Calculated properties

HfS2 [R-3m], +1% uniaxial strain along [0001] by SevenNet-l3i5+D3(BJ) (machine-learned potential) => cell volume per atom 22.2 Å³/atom
beta-V2O5 [P21/m], -1.2% biaxial strain in the (001) plane by r²SCAN+D3(BJ) => cell volume per atom 11.1 Å³/atom; vs lab value: unstrained V2O5 (Pmmn): volume 12.80 Å³/atom (292 K, diffraction)
PdPtSn6Sr2 [Amm2] by HSE06 => cell volume per atom 26.2 Å³/atom
AgCuPdZn [P4mm] by r2SCAN => cell volume per atom 14.2 Å³/atom
Cd4MgSe5 [R3m] by PET-MAD-S 1.6 (machine-learned potential) => cell volume per atom 28.3 Å³/atom
C3MoNbTa4 [P3m1] by r2SCAN => cell volume per atom 13.6 Å³/atom
AuBCuGaO4 [I-4] by r²SCAN+D4 => cell volume per atom 10.5 Å³/atom
GaInLi2Se4 [I-4], ε_[001] = +1%, uniaxial by r2SCAN => cell volume per atom 24.9 Å³/atom
Ir2MgSn2 [P-3m1], biaxially strained by -0.75% in the (11-20) plane by PET-OMat-S (machine-learned potential) => cell volume per atom 19.2 Å³/atom
AlHKSb [R3m] by LDA => cell volume per atom 24.3 Å³/atom
Cd5S3Te2 [Imm2] by PET-OMat-S (machine-learned potential) => cell volume per atom 29.8 Å³/atom
AgBiIn2Sn [P3m1] by HSE06 => cell volume per atom 27.7 Å³/atom
PtRh2W3 [P3m1] by SevenNet-l3i5 (machine-learned potential) => cell volume per atom 15.5 Å³/atom
Rb6H4IBr [C2/m] by HSE06 => cell volume per atom 33.9 Å³/atom
Ag2PtZn3 [P4/mmm] by r²SCAN+SOC => cell volume per atom 15.1 Å³/atom
SrScAu2Ga2 [P-3m1] by r²SCAN+SOC => cell volume per atom 21.5 Å³/atom